{"formula": "Zr3Pd4Bi4", "sg": "I-42m", "xc": "DFT-r2SCAN", "calculated band gap [eV]": 0.46}
{"formula": "antiperovskite Sr₃SnO", "xc": "OFR2", "calculated band gap [eV]": 0.00}
{"formula": "BaAl2O4", "sg": "C2", "measured": "BaAl2O4 (P63): optical gap 6.5 eV (roughly, at 10 K, by ultraviolet excitation spectroscopy, on a powder)", "xc": "rev-vdW-DF2", "calculated band gap [eV]": 3.89}
{"formula": "Na₃TeO₃F₃", "sg": "R3", "case": "at 12 GPa", "xc": "RS-DDH", "calculated band gap [eV]": 7.38}
{"formula": "Ru₂RhAl₃", "sg": "Cmmm", "xc": "HISS", "calculated band gap [eV]": 0.00}
{"formula": "Rb₂K₃LiO₂Te", "sg": "Pmm2", "xc": "RS-DDH", "calculated band gap [eV]": 3.18}
{"formula": "HfTaGaC", "sg": "P3̄m1", "xc": "PBEsol+SOC", "calculated band gap [eV]": 0.00}
{"formula": "Sr₃Bi₂Se₆", "sg": "R3̄m", "xc": "DD-r2SCANH", "calculated band gap [eV]": 1.49}
{"formula": "HfZr2Al", "sg": "P4/mmm", "xc": "DFT-HSE06", "calculated band gap [eV]": 0.00}
{"formula": "SbGaSSe₂", "sg": "R3m", "xc": "B3PW91", "calculated band gap [eV]": 1.59}
{"formula": "SO₂", "sg": "Ama2", "xc": "DD-PBE0", "calculated band gap [eV]": 7.57}
{"formula": "KGeH₃", "sg": "R3m", "xc": "DFT (LDA)", "calculated band gap [eV]": 1.30}
{"formula": "TaMo₅", "sg": "Cmmm", "case": "at 10 GPa", "xc": "HSEsol", "calculated band gap [eV]": 0.00}
{"formula": "O1-NiO₂", "sg": "P3̄m1", "case": "+0.75% uniaxial strain along [1-100]", "xc": "DFT (LDA)", "calculated band gap [eV]": 0.68}
{"formula": "In2Ga2Al2Sb5As", "sg": "P1", "xc": "DFT-PBEsol", "remark": "doubtful: the gap is so narrow that the bands may be crossed or inverted", "calculated band gap [eV]": 0.14}
{"formula": "ZrSe₂", "sg": "R3̄m", "case": "on the lattice of ZrS2", "measured": "unstrained ZrSe2 (P-3m1): band gap 1.18 eV", "xc": "r2SCAN+D3(BJ)", "remark": "doubtful: the gap is so narrow that the bands may be crossed or inverted", "calculated band gap [eV]": 0.10}
{"formula": "CV₂", "sg": "P3̄m1", "case": "-1.2% uniaxial strain along [11-20]", "measured": "unstrained VC0.5 (alloy, orthorhombic, Pbcn): band gap 0 eV (a metal, no gap)", "xc": "PBEsol+DMFT", "calculated band gap [eV]": 0.00}
{"formula": "In₂SnI₄", "sg": "C2/m", "xc": "DFT (LDA)", "calculated band gap [eV]": 1.28}
{"formula": "Pb₂CdI₆", "sg": "P3̄1m", "case": "at 3 GPa", "xc": "rVV10", "calculated band gap [eV]": 1.39}
{"formula": "As2O2Se", "sg": "I4/mmm", "xc": "DFT-HSE06", "remark": "doubtful", "calculated band gap [eV]": 0.21}
{"formula": "Ca₃Hf₂ZrN₆", "sg": "C2/m", "xc": "WC", "calculated band gap [eV]": 0.41}
{"formula": "Be₄TeSe₃", "sg": "Amm2", "xc": "DFT-HSE06", "calculated band gap [eV]": 3.12}
{"formula": "VMn₂Ga", "sg": "I4/mmm", "xc": "PBEsol+DMFT", "calculated band gap [eV]": 0.00}
{"formula": "CsHgInBr₆", "sg": "P312", "xc": "DFT-r2SCAN", "calculated band gap [eV]": 2.74}